How well do first-principles methods describe orthorhombic Co2P?

Formation energy: lab: -45 kcal/mol, or -0.65 eV/atom (formation enthalpy, 298 K) | calculated: PET-OMat-S (machine-learned potential) -0.532 eV/atom; PBEsol -0.635 eV/atom; PBE -0.521 eV/atom; r²SCAN -0.406 eV/atom; r2SCAN+rVV10 -0.425 eV/atom; MACE-MPA-0 (machine-learned potential) -0.538 eV/atom
Density: lab: 7.546 g/cm³ (x-ray) | calculated: r²SCAN 7.75 g/cm³; r2SCAN+rVV10 7.82 g/cm³; PBEsol 8.064 g/cm³; PBE 7.76 g/cm³
Volume: lab: 10.92 Å³/atom (diffraction) | calculated: LDA 9.993 Å³/atom; PBE 10.62 Å³/atom; SevenNet-0 (machine-learned potential) 10.65 Å³/atom; r²SCAN 10.63 Å³/atom; r2SCAN+rVV10 10.53 Å³/atom; MACE-MPA-0 (machine-learned potential) 10.57 Å³/atom; PBEsol 10.22 Å³/atom; PET-OMat-S (machine-learned potential) 10.71 Å³/atom